Calculated properties

Compound & Symmetry & Case & Method & Result & measured \\
\hline
vulcanite copper monotelluride & Pmmn & substitutional bismuth on the tellurium site (BiTe), doped with 6.25% bismuth & r2SCAN+D3(BJ) & lattice constant a 3.188 Å; lattice constant b 3.965 Å; lattice constant c 7.063 Å; mean distance from the doped site to its 4 nearest neighbours 2.781 Å; change in volume per atom -0.405 % & - \\
hafnium zirconium nitride (HfZr$_{2}$N$_{3}$) & P$\bar{3}$m1 & substitutional titanium on the hafnium site (TiHf), 1 out of 4 & DFT-PBE & lattice constant a 3.222 Å; lattice constant c 7.899 Å; mean distance from the doped site to its 6 nearest neighbours 2.238 Å; change in volume per atom -1.243 % & - \\
olivine-type magnesium thioaluminate & - & - & DFT-PBEsol & lattice constant a 12.48 Å; lattice constant b 7.193 Å; lattice constant c 5.909 Å & a = 12.511, b = 7.22, c = 5.921 Å (diffraction, on the paper's own axes) \\
TaNb2N3 & P-6m2 & - & DFT-PBE & lattice constant a 2.957 Å; lattice constant c 8.666 Å & - \\